First-principles data

According to GFN1-xTB (tight binding), Pd has a cell volume per atom of 15.8 Å³/atom. In the lab, Pd (Fm-3m) shows a volume of 14.75 Å³/atom (diffraction).